formula  space group  case  theory  remark  result  measured
Na3SbS2Se2  Fmm2, No. 42  -  PET-OMAD-S (machine-learned potential)  -  wavenumber of the lowest-lying optical phonon at the Brillouin zone centre (negative if imaginary) 66.17 cm-1  -
Ra2LaSbO6  R-3  +1.5% uniaxial strain along [11-20]  r2SCAN meta-GGA  -  mean atomic volume 16.8 Å^3/atom  -
orthorhombic iridium monosilicide  -  -  DFT (PBEsol)  -  lattice parameter a 5.535 Å; length of lattice vector b 3.221 Å; c-axis lattice parameter 6.276 Å; density 13.08 g/cc; avg. NN distance r_NN 2.409 Å  a = 5.558, b = 3.211, c = 6.273 Å (diffraction, on the paper's own axes), density = 13.065 g/cm³ (X-ray)
BaCaMg4Sb2Bi2  Cm, No. 8  -  DFT (PBEsol)  -  formation enthalpy -0.67 eV/atom  -
VNbCN  P4/nmm, No. 129  -  HISS+SOC  -  density of states within about 0.2 eV of the Fermi energy 0.419 states/eV per atom  -
MgY2Ag  P4/mmm, No. 123  -  r²SCAN+SOC  -  density of states within about 0.2 eV of the Fermi energy 0.903 states/eV per atom; average band velocity magnitude at E_F 3.082 10⁵ m/s  -
La3Zn2Ge  Cmmm, No. 65  -  HSE06 hybrid DFT  -  computed band-gap energy 0.00 eV  -
silver dicyanamide (AgC2N3)  Pnma, No. 62  -1% uniaxial strain parallel to [001]  r2SCAN meta-GGA  without LO-TO splitting  ω_max(Γ) 2353 cm-1  -
magnesium boron nitride (Mg3BN3)  P4/mmm, No. 123  -  DFT (PBEsol)  -  mean atomic volume 10.7 Å^3/atom  Mg3BN3 (P63/mmc): volume = 12.46 Å³/atom (diffraction)
Zn5S3Te2  I-4m2, No. 119  -  DFT-LDA  -  hole effective mass (harmonic mean over directions) 0.268 m_0  -
HgCd2Se3  Cc, No. 9  -  HSE06 hybrid DFT  -  highest Γ-point phonon frequency of the simulation cell 186.3 cm-1  -
GaAl2As2P  Cm  -  mTASK  -  computed lowest direct band-gap energy E_dir 2.797 eV  -